cubic barium copper indium hydride BaCuInH6 in F-43m
functional: DFT-PBEsol
E_f: -0.08 eV/atom

wurtzite GaAs, (10-10) facet, 3.4 Å slab
functional: revPBE+D3(BJ)
theoretical minimum direct band gap: 2.024 eV
experiment: bulk GaAs (zincblende, F-43m): band gap 1.43 eV

hexagonal Sc-Au-Ga compound ScAuGa in P63mc, (11-20) facet, 8.9 Å slab
functional: DFT-PBE
DOS within ~0.2 eV of E_F: 0.725 states/eV per atom

rhombohedral WSeTe in R3m, 2D form, layer number N = 1
functional: PBE+D3(BJ)
remark: doubtful
ionization energy: 4.55 eV

tetragonal magnesium copper oxide MgCuO2 in I41/amd, (0 0 1) facet, 4.5 Å slab
functional: PW91
DOS within ~0.2 eV of E_F: 0.321 states/eV per atom

zinc-blende HgSe in F-43m
functional: DFT-PBE
volume per atom: 30.7 Å^3/atom
experiment: volume 28.07 Å³/atom (diffraction)

trigonal titanium tantalum aluminum carbide TiTaAlC in P-3m1, (10-10) facet, 8.0 Å slab
functional: DFT-PBE
mean nearest-neighbour (NN) spacing: 2.273 Å
slab thickness d between the centres of the outermost atoms: 7.024 Å
minimum interatomic distance: 2.054 Å

InGaS3 in C2/m
functional: PET-OMAD-S (machine-learned potential)
volume per atom: 21.5 Å^3/atom

SnPtS4 in P2/m, neutral S-on-Pt antisite, under -2.25% of biaxial strain in the (001) plane ({10-10} on the underlying hexagonal axes), 24-atom cell
functional: PBE+D3(BJ)
mean radial displacement of the defect's first coordination shell (positive outward): 0.185 Å
displacement d_max of the most displaced host atom: 0.592 Å

cubic vanadium boride VB in Fm-3m, (1 1 0) facet, 6.1 Å slab
functional: PET-MAD-S 1.6 (machine-learned potential)
γ_surf: 3.99 J/m²

HfZr, (11-20) film, about 10 Å thick, with Mg for the outermost Hf
functional: DFT-PBE
mean nearest-neighbour (NN) spacing: 3.083 Å
vertical height h between the lowest and highest atoms: 8.059 Å
substituent–host nearest-neighbor distance in the film: 3.149 Å

monoclinic tantalum niobium oxide TaNbO5 in P2/m
functional: rSCAN
theoretical largest eigenvalue gap in the neighborhood of the Fermi level: 2.238 eV
theoretical energy of the lowest unoccupied state relative to the highest occupied state: 2.238 eV

cubic aluminum indium antimonide Al3InSb4 in P-43m
functional: DFT-PBE
length of lattice vector a: 6.327 Å
ρ: 4.477 g/cm³
mean nearest-neighbour (NN) spacing: 2.725 Å
mean interatomic distance between antimony and its 4 nearest neighbouring atoms: 2.741 Å

FeCl2 in P42/mnm, (100) surface, 11.9 Å film
functional: DFT-PBE
remark: not the ground state
γ_surf: -0.01 J/m²

Pt-Ni-Cu compound Pt2Ni3Cu, slab cut parallel to the (001) plane, approximately 12 Å in thickness, {101}-oriented in the parent tetragonal frame, iridium in place of the outermost nickel
functional: DFT-PBE
DOS within ~0.2 eV of E_F: 1.399 states/eV per atom
degree of spin polarisation around E_F: -22.04 %
largest local spin magnetic moment μ_spin: 0.513 Bohr magnetons

WMoCuAl5 in P4/mmm, Co substituting for W, 1 in 4
functional: DFT-PBEsol
substitutional energy: -0.16 eV

orthorhombic molybdenum boride MoB4 in Immm, (1 1 0) facet, 5.1 Å slab
functional: DFT (LDA)
DOS within ~0.2 eV of E_F: 0.394 states/eV per atom

M'-type YTaO4, (0 1 0) facet, 10.8 Å slab
functional: DFT-PBEsol
conduction band minimum below the vacuum level: 3.50 eV

Ca3MnO4 in C2/m, (010) surface, 6.6 Å film
functional: MACE-MPA-0+D3(BJ) (machine-learned potential)
γ_surf: 1.68 J/m²

2H-WSSe in P63mc, 2D form, 2 layers thick
functional: r²SCAN+D3(BJ)
mean nearest-neighbour (NN) spacing: 2.449 Å
vertical height h between the lowest and highest atoms: 9.619 Å
mean interlayer distance: 6.393 Å

3R-MoSe2 in R3m, sheet, 2 layers
functional: WC
theoretical VBM–CBM gap: 1.07 eV
experiment: MoSe2 (3-layer polytype, R3m): optical gap 1.4 eV (nanostructure, 2 layers, 4 K, photoluminescence)

trigonal tantalum tungsten molybdenum nitride TaWMoN3 in P3m1, Na substitutional on Ta (Na(Ta)), sublattice concentration 1/4
functional: DFT-PBEsol
substitutional energy: 1.39 eV

3C-SiC, (1 1 0) facet, 6.2 Å thick hydrogen-passivated film
functional: PBEsol+D3(BJ)
ionization energy: 5.15 eV

tetragonal tungsten sulfide WS3 in P4/ncc, 2D form, 2 layers thick
functional: r²SCAN+D3(BJ)
theoretical VBM–CBM gap: 1.22 eV